DFT results

PbGeO2Te (I4mm) by MACE-MPA-0 (machine-learned potential) => lowest optical phonon at the zone centre (negative if imaginary) 38.07 cm⁻¹
Mg7Ta (#225) by GGA-PBE => shear modulus (Hill average) 29.67 GPa, Young's modulus (Hill average) 74.91 GPa, elastic constant C11 71.62 GPa, elastic constant C12 43.05 GPa, elastic constant C44 48.17 GPa, Poisson's ratio (Hill average) 0.263
ordered Hf0.5Zr1.5CrN3 (#164), lattice fixed to that of HfZr3Mo2N6 by GGA-PBE (remark: doubtful) => calculated band gap 0.00 eV
L12 FeNi3 (Pm-3m), +1.5% uniaxial strain along [001] by EAM (force field) => volume 10.4 Å³/atom; vs experiment: unstrained FeNi3 (Pm-3m): volume 11.14 Å³/atom (diffraction)
Pt2MnGa (#225) by WC => energy of formation -0.43 eV/atom
GaN, ε_[1-100] = -1%, uniaxial by Stillinger-Weber (force field) => energy relative to the unstrained cell 1.009 meV/atom, uniaxial stress, positive in tension -2.780 GPa
ordered TaSi0.5Ge0.5 (#47), lattice fixed to that of Hf2SiGe by PW91 (remark: doubtful) => mean Fermi velocity 6.269 10⁵ m/s
Co2Si (#62) by GGA-PBEsol => net moment 0.13 μB/atom
CoPt2Cu2 (#160), +3% [11-20] uniaxial strain, lateral dimensions fixed by PET-OMat-S (machine-learned potential) => energy relative to the unstrained cell 11.02 meV/atom, uniaxial stress, positive in tension 8.317 GPa
H2ZnSO5 (#2), -3.6% biaxial (100) strain at constant perpendicular cell length by HSE06@PBE => calculated band gap 7.01 eV
Pb2MgS3 (#164) by PET-MAD-S 1.6 (machine-learned potential) => bulk modulus 62 GPa
TaSe2, 2D sheet by GGA-PBEsol => lattice constant a 3.422 Å, mean distance to the nearest neighbour 2.587 Å, height between the outermost atoms 3.340 Å, shortest distance from Se to its first shell of neighbours 2.587 Å, longest distance from Se to its first shell of neighbours 2.587 Å
NaCl-type SrS by GW (G₀W₀@PBE) => calculated band gap 4.00 eV; vs experiment: band gap 4.3 eV (rock salt, indirect)
ordered Ge0.5Si0.5O2 (#20), sheared by +3.6% between the [010] and [100] axes by GGA-PBEsol => mean electron mass 0.54 m_e
RuNiGe2 (#123), +3% biaxial (001) strain at constant perpendicular cell length by SevenNet-0 (machine-learned potential) (remark: without LO-TO splitting) => top optical phonon 174 cm-1
In2Ga2P3Sb (Amm2) by MACE-MPA-0 (machine-learned potential) (remark: without LO-TO splitting) => top optical phonon 325 cm-1
cubic SnHfO3 by PBE0@PBE => calculated band gap 3.39 eV
ordered In0.75Ga0.25Te (#121) by PET-MAD-S 1.6 (machine-learned potential) => lowest optical phonon at the zone centre (negative if imaginary) -32.49 cm⁻¹
ordered Sc0.5Ga0.5N (#160) by HSEsol => calculated smallest direct gap 3.176 eV
GaP (#166), ε_biax = +2% in the (11-20) plane by GGA-PBE => volume 21.7 Å³/atom; vs experiment: unstrained GaP (F-43m): volume 20.24 Å³/atom (diffraction)
CsLiWO4 (F-43m) by AM05 => shear modulus (Hill average) 9.02 GPa, Young's modulus (Hill average) 25.08 GPa, elastic constant C11 41.73 GPa, elastic constant C12 35.87 GPa, elastic constant C44 18.29 GPa
La2RuAlO6 (#225) by RPBE => density of states within about 0.2 eV of the Fermi level 0.409 states/eV per atom, spin polarisation near the Fermi level -32.74 %, largest spin moment on one atom 0.446 μB
HfN (#194), at a pressure of 15 GPa by GGA-PBEsol => change in volume -4.632 %
LaYAl2O6 (#155), ε_[11-20] = +2.4%, uniaxial by r²SCAN => long-wavelength refractive index (mean over directions) 2.037